Computed values

[GGA-PBE] NbWO₄ (space group Cmmm), (100) slab, 14.1 Å film: E_vac − EF = 4.71 eV
[GGA-PBEsol] Ga₅P₂As₃ (space group Imm2), (100) slab, 7.9 Å film: surface energy = 0.76 J/m^2
[GGA-PBEsol] TiNbCN (space group P-1), V_Ti[0], 32-atom cell: density of states N(E) averaged over approximately EF ± 0.4 eV = 0.316 states/eV per atom
[GGA-PBEsol] GaAlAsSb (space group P3m1), (11-20) slab, 4.2 Å film: VBM depth below vacuum = 5.45 eV
[GGA-PBE] Ga2Al3 (space group C2/m), Zn substituting for Ga, 1 in 16: energy of substitution = 0.04 eV
[PBE+D3(BJ)] NbSSe (space group P6₃mc), nanosheet, 1 layer: heat of formation = -0.89 eV/atom
[GGA-PBE] Mg₆SiGe₂ (space group Immm), (001) slab, 20.2 Å film: VBM depth below vacuum = 3.65 eV
[GGA-PBE] CaMg₂Bi₂ (space group P-3m1): mean atomic volume = 30.8 Å3/atom [experimental value: volume 29.57 Å³/atom (173 K, diffraction)]
[PBE+D3(BJ)] HfZrS₄ (space group C2/m), nanosheet, 1 layer: energy of cleavage = 0.40 J/m^2
[GGA-PBE] KMn2As2 (space group I4/mmm), Cu substituting for Mn, 1 in 10: cell parameter a = 3.981 Å, cell parameter along the c axis = 13.98 Å, mean dopant–neighbour distance over the 4 closest atoms = 2.454 Å, change in average atomic volume = 0.403 %
[SevenNet-0 (machine-learned potential)] Ag₂PdP₂O₇ (space group C2/c), F_O (site 2 of 4), 1 in 14: energy of substitution = 0.44 eV
[MACE-MPA-0+D3(BJ) (machine-learned potential)] β-Ge₃N₄ (space group P6₃/m), O_N (site 2 of 2), 1 in 16: energy of substitution = -1.71 eV
[WC] Zr₂TiN₃ (space group P-3m1), V_Zr[0], 24-atom cell, from the pure elements (remark: doubtful: it includes the strain energy of another functional's geometry): ΔEf = 3.58 eV
[PET-OMat-S+D3(BJ) (machine-learned potential)] Sn₄SiC₄Ge (space group I-4): heat of formation = 0.56 eV/atom
[GGA-PBE] In₃PAs₂ (space group P3m1), V_As[0] (site 2 of 2), 24-atom cell, from the pure elements (remark: doubtful: it includes the strain energy of another functional's geometry): ΔEf = 1.91 eV
[HSE] W₃Se₄S₂, nanosheet (remark: doubtful: it includes the strain energy of another functional's geometry): alloy formation energy referenced to the corresponding WS₂ and WSe₂ sheets = -1.212 meV/atom
[r²SCAN] CsKAgSbCl₆ (space group F-43m): electron effective mass m* = 0.37 m_0
[optB88-vdW] PdPtAsI (space group R3m), nanosheet, 1 layer (remark: doubtful): E_vac − EF = 4.99 eV
[HSE] graphite (C) (space group P6₃/mmc), nanosheet, 4 layers (remark: doubtful: the step to a band edge, which was taken from another method's bands, may not hold here): E_vac − EF = 4.40 eV [experimental value: C (graphene monolayer, P63/mmc): work function 4.4 eV (monolayer, UPS)]
[rVV10] NbWS₂Se₂ (space group Pm): mean atomic volume = 20.8 Å3/atom
[r²SCAN] Na₃YCl₆ (space group R-3), (11-20) slab, 10.5 Å film (remark: doubtful: it includes the strain energy of another functional's geometry): surface energy = 0.33 J/m^2
[HSE03] W2Mo2S7Se (space group Pm), neutral S-on-Mo antisite (next to 6 S), 24-atom cell: computed largest energy gap near the Fermi level = 0.483 eV, computed energy gap between occupied and unoccupied states = 0.264 eV
[GGA-PBEsol] Ga₂NAs (space group C2/m), (110) slab, 10.2 Å film: density of states N(E) averaged over approximately EF ± 0.2 eV = 0.384 states/eV per atom
[r²SCAN+SOC] SnSi₄C₃Ge₂ (space group R3m), (11-20) slab, 7.0 Å film: density of states N(E) averaged over approximately EF ± 0.2 eV = 0.176 states/eV per atom
[GGA-PBE] KNaSe (space group F-43m): mean atomic volume = 32.9 Å3/atom [experimental value: KNaSe (Pnma): volume 28.00 Å³/atom (diffraction)]
[r²SCAN] Hf₃Co₂Ge₃ (space group Cmcm), (001) slab, 6.6 Å film: density of states N(E) averaged over approximately EF ± 0.2 eV = 0.909 states/eV per atom
[MACE-MPA-0 (machine-learned potential)] Na₂O₆IBr (space group P2₁): compression modulus = 22 GPa
[GGA-PBEsol] Cu3Au-type TiZn₃, (111) slab, 17.8 Å film: surface energy = 1.62 J/m^2
[MACE-MPA-0 (machine-learned potential)] SnSiO₄ (space group C222₁): heat of formation = -2.22 eV/atom
[GGA-PBE] Li₂MgCd (space group Fm-3m), (110) slab, 11.8 Å film (remark: doubtful): density of states N(E) averaged over approximately EF ± 0.2 eV = 0.442 states/eV per atom
[r²SCAN+D4] LiAg (space group P3m1), V_Ag[0] (site 1 of 2), 36-atom cell: density of states N(E) averaged over approximately EF ± 0.4 eV = 0.330 states/eV per atom
[GGA-PBEsol] LiAgF₄ (space group P2₁/c), (001) slab, 4.0 Å film: VBM depth below vacuum = 8.20 eV